First-principles data

We ran GGA-PBE on Zn3Pb3TeS2Se3 (P31m, no. 157) and found that its mass density is 5.708 g/cm³, its ⟨d_NN⟩ is 2.563 Å, its a-axis length is 7.161 Å, its c is 8.165 Å and its avg. NN distance at the Pb site (4 neighbors) is 2.983 Å. We ran r²SCAN on wurtzite GaSb (P63mc) (-1% biaxial strain in the (10-10) plane) and found that its calculated minimum direct band gap is 0.318 eV. When GaSb (P63mc) is measured, the band gap is 0.84 eV (nanostructure, monochromated valence EELS onset).